{"formula": "rutile tantalum dioxide", "sg": "P4₂/mnm", "xc": "rSCAN", "density of states within about 0.2 eV of the Fermi energy [states/eV per atom]": 0.373}
{"formula": "hexagonal InSn", "sg": "P6₃/mmc", "xc": "revPBE", "E_f [eV per atom]": 0.11}
{"formula": "trigonal WMoCSi", "sg": "P3m1", "xc": "PET-MAD-S 1.6 (machine-learned potential)", "mean atomic volume [Å³/atom]": 12.5}
{"formula": "CuBr", "sg": "P4/nmm", "case": "on the lattice of CuI", "xc": "PET-MAD-S 1.6+D3(BJ) (machine-learned potential)", "remark": "without LO-TO splitting", "ω_max(Γ) [cm-1]": 149, "measured": "unstrained CuBr (F-43m): highest zone-centre phonon = 138 cm⁻¹ (single crystal, 80 K, Raman)"}
{"formula": "Al3PAs2", "sg": "I-4m2", "xc": "r2SCAN+rVV10", "mean atomic volume [Å³/atom]": 21.9}
{"formula": "trigonal SnSi₃", "sg": "P3m1", "case": "at 1.5 GPa", "xc": "r²SCAN", "lattice constant a [Å]": 3.976, "cell length c [Å]": 26.72, "ρ_calc [g cm⁻³]": 3.685, "average nearest-neighbor distance [Å]": 2.420, "shortest bond length from Sn to its first coordination sphere [Å]": 2.505, "largest Sn–ligand distance in the first coordination shell [Å]": 2.692}
{"formula": "orthorhombic lanthanum dititanate", "sg": "Cmc2₁", "case": "-1.5% biaxial strain in the (010) plane", "xc": "GGA-PBEsol", "mean atomic volume [Å³/atom]": 12.2, "measured": "unstrained La2Ti2O7 (P21): volume = 12.65 Å³/atom (diffraction)"}
{"formula": "tetragonal CsRbPb₂I₆", "sg": "P4/mmm", "xc": "HSE06@PBE", "computed bandgap [eV]": 1.61}
{"formula": "rock-salt cadmium sulfide", "xc": "PET-OMAD-S (machine-learned potential)", "remark": "without LO-TO splitting", "ω_max(Γ) [cm-1]": 146, "measured": "CdS (F-43m): highest zone-centre phonon = 246 cm⁻¹ (film, 4.1 nm, 100 K, in situ resonant Raman)"}
{"formula": "trigonal TiTa₃C₄", "sg": "P3m1", "xc": "rSCAN", "density of states within about 0.2 eV of the Fermi energy [states/eV per atom]": 0.456}
{"formula": "CdSn₂O₃", "case": "free-standing 2D crystal, on the lattice of MgSn2O3", "xc": "HSE", "electron affinity χ [eV]": 3.16}
{"formula": "tetragonal Sn₂VO₄", "sg": "P4₂/mbc", "xc": "PBE+U", "maximum local spin moment [μB]": 1.090}